Simulation summary

At the r²SCAN level, La3Ga3Al2SnO14 (space group P321) shows a net moment of 0.00 μB per atom.
According to r²SCAN, the (31-2) surface of Ti3Nb2C4 (space group C2/m) has a work function of 3.99 eV.
According to r²SCAN, the (001) surface of VMoB2 (space group Amm2) has a surface energy of 3.58 J/m².
At the r²SCAN level, Ag2 Ge1 Hg1 S3 Se1 (space group Pmn21, orthorhombic) shows an energy of formation of -0.28 eV per atom.
At the HSE level, ZnP2 (space group P63/mmc) shows a computed band gap of 0.00 eV. As measured, ZnP2 (P43212) has a band gap of 2.22 eV (roughly, an indirect gap, at 4.2 K, by optical absorption, on a single crystal).
According to r2SCAN+U, Li2 Mn3 O8 Si2 (space group P1, triclinic) has a computed band gap of 2.81 eV.
According to r²SCAN, As1 Ge2 Hg2 P3 (space group C2, monoclinic) has an electronic permittivity by r2SCAN of 16.27.
At the r²SCAN level, NbMoSe4 (space group P-6m2) shows a least plasma energy over polarisations of 0.85 eV, a ratio of the second-greatest to the greatest of the three principal plasma energies of 1, a share of sunlight that a flat surface absorbs of 64 %, a transmittance of daylight through a film 10 nm thick of 35 %, a plasmonic quality −ε1/ε2 at 633 nm of 0.00 and a reflectance at 633 nm of 36 %.
According to HSE, Ag1 Ba1 Bi1 Se3 (space group P21/m, monoclinic) has a net moment of 0.00 μB per atom.
At the HSE06 with spin-orbit coupling level, dithallium triselenide (space group C2/c, monoclinic) shows an inversion energy by HSE06 (negative if inverted) of 1.32 eV, a band gap by HSE06 with spin-orbit coupling of 0.99 eV and a topological band gap by HSE06 of 0.00 eV.
According to Boltzmann equation in r2SCAN+rVV10, Be1 Cd4 Se5 (space group I-4, tetragonal) has a ratio of the best direction's lattice thermal conductivity to the worst's at 300 K by the Boltzmann equation in r2SCAN of 1.24, a lattice thermal conductivity in its worst direction at 300 K by the Boltzmann equation in r2SCAN of 3.33 W/(m K), a mean width of the phonons, as a share of their frequency, in r2SCAN with dispersion forces at 300 K of 1.4 % and a mean lattice thermal conductivity at 300 K by the Boltzmann equation in r2SCAN of 3.87 W/(m K).
According to r²SCAN, Ga3 Ru1 Zr2 (space group Pm, monoclinic) has a bulk modulus of 128 GPa.